{"compound": "Ca3Tl3SeS2Cl3", "space_group": "Cm, monoclinic", "system": "+2% [100] uniaxial strain, lateral dimensions fixed", "method": "HSE06", "calculated E_g^dir [eV]": 3.555}
{"compound": "Sr2IrPtIn4", "space_group": "Amm2, orthorhombic", "system": "same cell size and shape as Sr2CoIrIn4", "method": "r2SCAN", "remark": "without LO-TO splitting", "highest-frequency Γ mode without LO–TO splitting [cm-1]": 164}
{"compound": "CaB2Se4", "space_group": "Cccm, orthorhombic", "method": "PBEsol", "volume [Å³ per atom]": 20.3}
{"compound": "HfZrCS", "space_group": "P63mc", "method": "OFR2", "enthalpy of formation [eV/atom]": -1.54}
{"compound": "SrNb2Se6", "space_group": "C2/m, monoclinic", "method": "r2SCAN", "remark": "doubtful", "orientationally averaged electronic relative permittivity ε_r,∞": 10.11, "long-wavelength refractive index n_∞ averaged over polarisation directions": 3.179}
{"compound": "Ga4NP2As", "space_group": "Pmm2, orthorhombic", "method": "B3LYP", "calculated E_g^dir [eV]": 1.409}
{"compound": "ZrRhAuZn", "space_group": "I-4m2", "method": "r2SCAN", "calculated energy gap [eV]": 0.00}
{"compound": "SrAlInSnO6", "space_group": "R3, rhombohedral", "method": "mBJ", "remark": "doubtful", "direction-averaged hole mass m_h (harmonic mean) [m_0]": 3.220}
{"compound": "K2Li2SeTe", "space_group": "P4mm, tetragonal", "method": "HSE06", "elastic stiffness coefficient c33 [GPa]": 35.30, "elastic stiffness coefficient c44 [GPa]": 12.56, "Poisson's ratio (Voigt–Reuss–Hill average)": 0.240, "longitudinal sound velocity v_l (polycrystalline) [km s⁻¹]": 3.720, "polycrystalline transverse sound velocity [km s⁻¹]": 2.176, "Debye temperature from elastic constants [K]": 238.9}
{"compound": "CoPt3Al4", "space_group": "R3", "method": "TM", "remark": "doubtful: it includes the strain energy of another functional's geometry", "enthalpy of formation [eV/atom]": -0.82}
{"compound": "B2PAs", "space_group": "Pmc2_1, orthorhombic", "system": "(001) in-plane biaxial strain of +2.4%", "method": "MN12-SX", "calculated energy gap [eV]": 1.31}
{"compound": "LaYO3", "space_group": "P-3m1, trigonal", "system": "2/2 superlattice", "method": "r2SCAN0", "calculated energy gap [eV]": 6.52}
{"compound": "ordered Al2Se0.5S2.5", "space_group": "Cm, monoclinic", "method": "LDA", "remark": "doubtful: it includes the strain energy of another functional's geometry", "enthalpy of formation [eV/atom]": -1.13}
{"compound": "Y2Mn2FeCoGe4", "space_group": "C222, orthorhombic", "method": "MVS", "DOS near E_F (about ±0.2 eV) [states/eV per atom]": 0.546, "spin polarisation in the vicinity of the Fermi level [%]": -48.19, "maximum local spin moment [Bohr magnetons]": 3.647}
{"compound": "CaPdCl5", "space_group": "C2/c, monoclinic", "method": "SevenNet-0 (machine-learned potential)", "volume [Å³ per atom]": 27.3}
{"compound": "Ca2NI", "space_group": "P6_3/mmc, hexagonal", "system": "(10-10) in-plane biaxial strain of +1%", "method": "r2SCAN", "total (electronic + ionic) dielectric constant": 14.1}
{"compound": "Heusler TiCu2Al", "system": "uniaxial [110] strain of +3%", "method": "HSE06", "volume [Å³ per atom]": 13.7, "lab value": "unstrained TiCu2Al (Fm-3m): volume = 13.66 Å³/atom (diffraction)"}
{"compound": "B3P2Sb", "space_group": "Imm2, orthorhombic", "system": "+3.6% [100] uniaxial strain, lateral dimensions fixed", "method": "PET-OMat-S (machine-learned potential)", "ΔE vs. the undeformed cell [meV per atom]": 14.84, "uniaxial stress σ (positive in tension) [GPa]": 9.348}
{"compound": "MgCdSeS", "space_group": "I4_1md, tetragonal", "method": "LDA", "bulk modulus K [GPa]": 81}
{"compound": "AlSiS3", "space_group": "P-31m, trigonal", "system": "same cell size and shape as InSiS3", "method": "r2SCAN+D3(BJ)", "remark": "without LO-TO splitting", "highest-frequency Γ mode without LO–TO splitting [cm-1]": 617}
{"compound": "ScAlTa2O8", "space_group": "P2/m, monoclinic", "method": "PBEsol", "direction-averaged hole mass m_h (harmonic mean) [m_0]": 1.862, "G_H [GPa]": 107.6, "aggregate Young's modulus Y (VRH) [GPa]": 276.5, "Poisson's ratio (Voigt–Reuss–Hill average)": 0.284, "longitudinal sound velocity v_l (polycrystalline) [km s⁻¹]": 7.122}
{"compound": "La2YGa", "space_group": "P4/mmm, tetragonal", "method": "r2SCAN", "volume [Å³ per atom]": 28.8}
{"compound": "RhAl3", "space_group": "P6_3/mmc, hexagonal", "method": "LDA", "remark": "doubtful: it includes the strain energy of another functional's geometry", "enthalpy of formation [eV/atom]": -0.65}
{"compound": "CsScS2", "space_group": "R-3m, rhombohedral", "method": "PBEsol", "electron effective mass m* [m_0]": 0.50}
{"compound": "Ca2Os2SiGeC", "space_group": "Cm, monoclinic", "method": "HSE06", "longitudinal sound velocity v_l (polycrystalline) [km s⁻¹]": 4.944, "polycrystalline transverse sound velocity [km s⁻¹]": 2.902, "Debye temperature from elastic constants [K]": 367.6}
{"compound": "Na2ZrO3", "space_group": "Cmmm, orthorhombic", "method": "LDA", "remark": "without LO-TO splitting", "highest-frequency Γ mode without LO–TO splitting [cm-1]": 595}
{"compound": "Be2Si2P3Sb", "space_group": "C2", "method": "PET-OMat-S (machine-learned potential)", "bulk modulus K [GPa]": 79}
{"compound": "Zr3TaN", "space_group": "Pm-3m", "method": "LDA", "DOS near E_F (about ±0.2 eV) [states/eV per atom]": 0.585}
{"compound": "SrZnOTe", "space_group": "P63mc", "system": "-0.75% biaxial strain in the (10-10) plane", "method": "r2SCAN", "remark": "without LO-TO splitting", "highest-frequency Γ mode without LO–TO splitting [cm-1]": 588}
{"compound": "ZrSi5N8", "space_group": "R-3m", "method": "PBEsol", "direction-averaged hole mass m_h (harmonic mean) [m_0]": 0.630, "G_H [GPa]": 181.9, "aggregate Young's modulus Y (VRH) [GPa]": 442.4, "elastic stiffness coefficient c11 [GPa]": 540.4, "elastic stiffness coefficient c12 [GPa]": 141.4}
{"compound": "β-SiC", "method": "r2SCAN", "calculated E_g^dir [eV]": 5.061, "lab value": "smallest direct gap = 5.8 eV (3C, X5v-X1c critical point transition, assigned with band calculation, reflectivity)"}
{"compound": "La2Ni2AsSb", "space_group": "Amm2, orthorhombic", "method": "r2SCAN", "calculated energy gap [eV]": 0.00}